DFT results

At the r²SCAN level, Y<sub>3</sub>PdZn<sub>2</sub> (space group P4/mmm) (uniaxial [001] strain of +2.4%) shows a length of lattice vector a of 3.521 Å, a c lattice constant of 10.83 Å, a calculated density of 6.233 g/cm³, a mean NN distance of 3.055 Å, a d<sub>min</sub>(Zn–first shell) of 3.068 Å and a maximum first-shell Zn–neighbour separation r<sub>max</sub> of 3.622 Å. According to HSE06, TlNO<sub>2</sub> (space group P3<sub>1</sub>21) (+1.2% biaxial strain parallel to (0001)) has a length of lattice vector a of 5.754 Å, a c lattice constant of 7.423 Å, a calculated density of 5.861 g/cm³, a mean NN distance of 1.667 Å, a d<sub>min</sub>(Tl–first shell) of 2.914 Å and a maximum first-shell Tl–neighbour separation r<sub>max</sub> of 3.335 Å. In experiments on unstrained TlNO2 (P3121), a = 5.549, c = 7.323 Å (neutron powder diffraction). In experiments on unstrained TlNO2 (Pm-3m), the density is 5.7 g/cm³ (298 K). At the r²SCAN level, In5GaAlP7 (space group R3m) (+2.4% biaxial strain in the (0001) plane) shows a length of lattice vector a of 4.183 Å, a c lattice constant of 69.32 Å, a calculated density of 4.209 g/cm³, a mean NN distance of 2.492 Å, a d<sub>min</sub>(Al–first shell) of 2.356 Å and a maximum first-shell Al–neighbour separation r<sub>max</sub> of 2.503 Å. According to HSE06, Ba2CdSb2 (space group Cmc21) has a length of lattice vector a of 4.905 Å, a lattice parameter b of 18.41 Å, a c lattice constant of 8.497 Å, a calculated density of 5.460 g/cm³ and a mean NN distance of 3.147 Å. At the r2SCAN+D3(BJ) level, ZrMo<sub>3</sub>S<sub>5</sub>Te<sub>3</sub> (space group P3m1) shows a length of lattice vector a of 3.347 Å, a c lattice constant of 26.19 Å, a calculated density of 6.026 g/cm³ and a mean NN distance of 2.535 Å. According to r²SCAN, KInP2S7 (space group C2) has a length of lattice vector a of 8.807 Å, a lattice parameter b of 10.09 Å, a c lattice constant of 6.460 Å, a calculated density of 2.584 g/cm³, a mean NN distance of 2.208 Å and a cell angle beta (conventional cell) of 99.49 degrees. In experiments on it, a = 8.751, b = 9.969 Å (X-ray diffraction, on the paper's own axes). In experiments on KInP2S7 (phase not stated), the density is 2.686 g/cm³ (single crystal, calculated from X-ray cell). According to rev-vdW-DF2, Cr<sub>3</sub>MnSe<sub>8</sub> (space group R-3m) (-4.5% biaxial strain parallel to (0001)) has a length of lattice vector a of 6.612 Å, a c lattice constant of 18.63 Å, a calculated density of 5.953 g/cm³, a mean NN distance of 2.448 Å, a d<sub>min</sub>(Se–first shell) of 2.444 Å and a maximum first-shell Se–neighbour separation r<sub>max</sub> of 2.459 Å. According to r²SCAN, InGa<sub>6</sub>N<sub>7</sub> (space group R3m) (uniaxial [1-100] strain of -0.5%) has a length of lattice vector a of 3.222 Å, a c lattice constant of 55.77 Å, a calculated density of 6.250 g/cm³, a mean NN distance of 1.955 Å, a d<sub>min</sub>(Ga–first shell) of 1.921 Å and a maximum first-shell Ga–neighbour separation r<sub>max</sub> of 1.972 Å. According to r2SCAN+D3(BJ), C<sub>10</sub>H<sub>4</sub>F<sub>3</sub>NO<sub>2</sub>S (space group P2<sub>1</sub>/c) (at 6 gigapascals) has a length of lattice vector a of 5.598 Å, a lattice parameter b of 20.72 Å, a c lattice constant of 7.977 Å, a calculated density of 2.327 g/cm³, a mean NN distance of 1.261 Å and a d<sub>min</sub>(F–first shell) of 1.342 Å. In the lab, C10H4F3NO2S (P21/c) shows a = 6.012 Å (single crystal, 120 K, single-crystal X-ray diffraction, on the paper's own axes). At the HSE06 level, SiSn (space group I-4) (-1.6% biaxial strain parallel to (001)) shows a length of lattice vector a of 9.296 Å, a c lattice constant of 6.062 Å, a calculated density of 4.653 g/cm³, a mean NN distance of 2.495 Å, a d<sub>min</sub>(Sn–first shell) of 2.583 Å and a maximum first-shell Sn–neighbour separation r<sub>max</sub> of 2.769 Å. At the GGA-PBEsol level, CuAlF<sub>6</sub> (space group P-3) (-2.4% biaxial strain parallel to (0001)) (remark: doubtful) shows a length of lattice vector a of 4.777 Å, a c lattice constant of 13.06 Å, a calculated density of 3.949 g/cm³, a mean NN distance of 1.847 Å, a d<sub>min</sub>(Cu–first shell) of 1.890 Å and a maximum first-shell Cu–neighbour separation r<sub>max</sub> of 1.907 Å. According to GGA-PBEsol, Bi (space group Pnma) (starting from the orthorhombic Pnma phase) has a length of lattice vector a of 6.371 Å, a lattice parameter b of 4.599 Å, a c lattice constant of 4.531 Å, a calculated density of 10.46 g/cm³, a mean NN distance of 3.213 Å and a minimum nearest-neighbour distance for Bi of 3.213 Å. Measurements on Bi (α, R-3m) find a density of 9.808 g/cm³. At the r²SCAN level, Pt<sub>2</sub>Pd<sub>5</sub> (space group C2/m) (-2% biaxial strain parallel to (001)) shows a length of lattice vector a of 8.588 Å, a lattice parameter b of 3.842 Å, a c lattice constant of 6.378 Å, a calculated density of 14.70 g/cm³, a mean NN distance of 2.719 Å and a d<sub>min</sub>(Pd–first shell) of 2.718 Å. At the HSE06+D3 level, C<sub>14</sub>H<sub>4</sub>Br<sub>10</sub> (space group P-1) (at 3 gigapascals) shows a length of lattice vector a of 7.235 Å, a lattice parameter b of 7.812 Å, a c lattice constant of 8.787 Å, a calculated density of 3.734 g/cm³, a mean NN distance of 1.496 Å and a d<sub>min</sub>(H–first shell) of 1.088 Å. In experiments on C14H4Br10 (P-1), a = 7.864, b = 7.97, c = 9.116 Å (273 K, X-ray diffraction, on the paper's own axes). At the r²SCAN level, VW<sub>3</sub>O<sub>8</sub> (space group Immm) (uniaxial [001] strain of -2.4%) shows a length of lattice vector a of 5.728 Å, a lattice parameter b of 6.801 Å, a c lattice constant of 6.691 Å, a calculated density of 9.306 g/cm³, a mean NN distance of 1.944 Å and a d<sub>min</sub>(W–first shell) of 1.960 Å. According to r²SCAN, Zr2TiV6Mn3 (space group Immm) (+1% uniaxial strain along [001]) has a length of lattice vector a of 4.247 Å, a lattice parameter b of 8.845 Å, a c lattice constant of 9.097 Å, a calculated density of 6.811 g/cm³, a mean NN distance of 2.531 Å and a d<sub>min</sub>(V–first shell) of 2.449 Å. At the r²SCAN level, Ti5SnSi2 (space group I4/mcm) shows a length of lattice vector a of 6.667 Å, a c lattice constant of 11.94 Å, a calculated density of 5.185 g/cm³ and a mean NN distance of 2.592 Å. According to r²SCAN, La<sub>4</sub>RhAu<sub>2</sub>In (space group R-3m) has a length of lattice vector a of 5.360 Å, a c lattice constant of 25.73 Å, a calculated density of 9.084 g/cm³, a mean NN distance of 3.083 Å and a maximum first-shell La–neighbour separation r<sub>max</sub> of 3.698 Å. According to r²SCAN, infinite-layer SrCuO<sub>2</sub> (space group P4/mmm) has a length of lattice vector a of 3.906 Å, a c lattice constant of 3.449 Å, a calculated density of 5.780 g/cm³, a mean NN distance of 2.116 Å, a d<sub>min</sub>(O–first shell) of 1.953 Å and a maximum first-shell O–neighbour separation r<sub>max</sub> of 1.953 Å. Measurements on it find a = 3.926, c = 3.432 Å (powder). Measurements on SrCuO2 (Cmcm) find a density of 5.32 g/cm³ (single crystal, X-ray density). At the HSE06+D3 level, C<sub>4</sub>H<sub>9</sub>NO<sub>4</sub>Se (space group Pc) shows a length of lattice vector a of 7.170 Å, a lattice parameter b of 4.886 Å, a c lattice constant of 12.03 Å, a calculated density of 1.901 g/cm³, a mean NN distance of 1.152 Å and a cell angle beta (conventional cell) of 117.4 degrees. At the r²SCAN level, Ru<sub>5</sub>NiSi<sub>6</sub> (space group C2/m) shows a length of lattice vector a of 12.24 Å, a lattice parameter b of 4.116 Å, a c lattice constant of 7.082 Å, a calculated density of 8.283 g/cm³, a mean NN distance of 2.480 Å and a cell angle beta (conventional cell) of 124.6 degrees. At the r²SCAN level, WCo<sub>2</sub>Ni (space group P4/mmm) (uniaxial [001] strain of +1.2%) shows a length of lattice vector a of 3.610 Å, a c lattice constant of 3.511 Å, a calculated density of 13.08 g/cm³, a mean NN distance of 2.518 Å, a d<sub>min</sub>(Ni–first shell) of 2.518 Å and a maximum first-shell Ni–neighbour separation r<sub>max</sub> of 2.553 Å. According to r²SCAN, NiGe<sub>2</sub> (space group Cmce) (-1% biaxial strain parallel to (010)) has a length of lattice vector a of 10.73 Å, a lattice parameter b of 5.778 Å, a c lattice constant of 5.666 Å, a calculated density of 7.715 g/cm³, a mean NN distance of 2.471 Å and a d<sub>min</sub>(Ge–first shell) of 2.467 Å. In experiments on NiGe2 (Cmce), a = 10.83, b = 5.763, c = 5.762 Å (on the paper's own axes). According to GGA-PBEsol, a free-standing 2D crystal of BiSbTe<sub>3</sub> (uniaxial Δa/a<sub>0</sub> = +1%, with a the shortest lattice vector) has a length of lattice vector a of 4.323 Å, a lattice parameter b of 7.406 Å, a mean NN distance of 3.009 Å, a thickness between the outermost atoms of 7.406 Å, a d<sub>min</sub>(Te–first shell) of 2.926 Å and a maximum first-shell Te–neighbour separation r<sub>max</sub> of 3.201 Å. At the HSE06 level, ScIn2GaN4 (space group Cmmm) shows a length of lattice vector a of 6.390 Å, a lattice parameter b of 8.947 Å, a c lattice constant of 3.220 Å, a calculated density of 7.223 g/cm³ and a mean NN distance of 2.201 Å. At the r²SCAN level, Mn<sub>2</sub>Ir (space group C2/m) shows a length of lattice vector a of 9.260 Å, a lattice parameter b of 2.613 Å, a c lattice constant of 6.055 Å, a calculated density of 14.16 g/cm³, a mean NN distance of 2.424 Å and a cell angle beta (conventional cell) of 104.7 degrees. According to HSE06+D3, GeF<sub>4</sub> (space group C2/c) (+2% biaxial strain parallel to (010)) has a length of lattice vector a of 9.377 Å, a lattice parameter b of 4.424 Å, a c lattice constant of 8.715 Å, a calculated density of 3.064 g/cm³, a mean NN distance of 1.690 Å and a d<sub>min</sub>(F–first shell) of 1.690 Å. Experimentally, unstrained GeF4 (phase not stated) has a density of 3.148 g/cm³ (78 K). At the r²SCAN level, LaCuNb<sub>2</sub>O<sub>7</sub>Br (space group P4/mmm) shows a length of lattice vector a of 3.889 Å, a c lattice constant of 11.71 Å, a calculated density of 5.440 g/cm³ and a mean NN distance of 2.047 Å. Measurements on it find a = 3.9, c = 11.7 Å (average tetragonal cell). At the r²SCAN level, Li<sub>2</sub>CuSbS<sub>4</sub> (space group Pc) shows a length of lattice vector a of 6.374 Å, a lattice parameter b of 6.694 Å, a c lattice constant of 10.10 Å, a calculated density of 3.240 g/cm³, a mean NN distance of 2.335 Å and a cell angle beta (conventional cell) of 128.9 degrees. According to r²SCAN, Cs<sub>4</sub>Ca<sub>4</sub>AsPSb<sub>2</sub> (space group Aem2) (at 1.5 gigapascals) has a length of lattice vector a of 10.39 Å, a lattice parameter b of 10.40 Å, a c lattice constant of 16.69 Å, a calculated density of 3.836 g/cm³, a mean NN distance of 3.200 Å and a d<sub>min</sub>(Cs–first shell) of 3.685 Å. According to r²SCAN, Cu<sub>2</sub>HgSiSeTe<sub>3</sub> (space group Cm) (+1% biaxial strain parallel to (100)) has a length of lattice vector a of 8.553 Å, a lattice parameter b of 8.672 Å, a c lattice constant of 7.234 Å, a calculated density of 6.291 g/cm³, a mean NN distance of 2.506 Å and a d<sub>min</sub>(Hg–first shell) of 2.818 Å. According to r²SCAN, Hf<sub>5</sub>Tl<sub>2</sub>N<sub>3</sub> (space group R-3m) has a length of lattice vector a of 3.222 Å, a c lattice constant of 52.51 Å, a calculated density of 14.18 g/cm³ and a mean NN distance of 2.418 Å.